DFT results

formula, symmetry, case, observed, theory, remark, result
GeO8Si3, "C2, no. 5", -, -, RPBE, -, computed bandgap energy 4.46 eV
ThCr2Si2-type As2BaPd2, -, -, -, DFT-PBEsol, -, "near-Fermi-level density of states (DOS, window half-width ≈ 0.4 eV) 0.474 states/eV per atom"
MgZn2-type Be2Cr, -, -, -, vdW-DF-cx, doubtful, "near-Fermi-level density of states (DOS, window half-width ≈ 0.4 eV) 0.368 states/eV per atom"
thorite (O4SiTh), -, "(110)-oriented surface, slab thickness = 7.6 Å", -, DFT-PBEsol, -, EA 2.90 eV
O2Ti3, "R-3c, no. 167", "(10-11)-oriented surface, slab thickness = 4.2 Å", -, DFT-PBEsol, -, "near-Fermi-level density of states (DOS, window half-width ≈ 0.2 eV) 0.740 states/eV per atom"
MoSTe, Cm, "sheet, 1 layer", -, PBE+D3(BJ), -, mean NN distance 2.503 Å; z_max − z_min of the atomic positions 3.831 Å; cell parameter a 3.328 Å; b-axis lattice constant 17.13 Å
MnB2, P6/mmm, "Ag substituting for Mn, 1 in 8", -, LAK, -, "near-Fermi-level density of states (DOS, window half-width ≈ 0.4 eV) 0.191 states/eV per atom; spin polarisation near the Fermi level 37.58 %; total spin moment per cell 4.033 Bohr magnetons; largest local magnetic moment (spin contribution) 3.233 Bohr magnetons"
beta-N4Si3, -, "oxygen substituting for nitrogen (site 1 of 2), 1 in every 16 substituted", -, DFT-PBE, doubtful, total spin moment per cell 0.108 Bohr magnetons; largest local magnetic moment (spin contribution) 0.011 Bohr magnetons
Ga2AlAs3, I-4m2, "(100) surface, 10.2 Å film", -, HSEsol, -, EA 4.10 eV
BaO2Sn, "P21/c, no. 14", "(010)-oriented surface, slab thickness = 16.4 Å", -, HSE06@PBE, -, computed bandgap energy 2.56 eV
MnP, "Pnma, no. 62", -, "band gap 0 eV (a metal, no gap)", RPBE, -, computed bandgap energy 0.00 eV
InNa3, "I4/mmm, no. 139", "(100)-oriented surface, slab thickness = 9.7 Å", -, MACE-MPA-0 (machine-learned potential), -, specific surface energy 0.26 J/m²
Cd2MgSeTe2, "P3m1, no. 156", "bismuth substituting for selenium, 1 in every 4 substituted", -, DFT-r2SCAN, -, total spin moment per cell 1 Bohr magnetons; largest local magnetic moment (spin contribution) 0.309 Bohr magnetons
zinc-blende GaN, -, "(110)-oriented surface, slab thickness = 11.2 Å", -, PET-OMat-S (machine-learned potential), -, specific surface energy 1.74 J/m²
Co3NiSi8, Pmmm, "Pt substituting for Co (site 2 of 2), 1 in 6", -, DFT-PBE, doubtful: it includes the strain energy of another functional's geometry, substitution energy 0.03 eV
HfZr3, P-6m2, -, -, DFT-PBEsol, -, formation energy per atom 0.00 eV/atom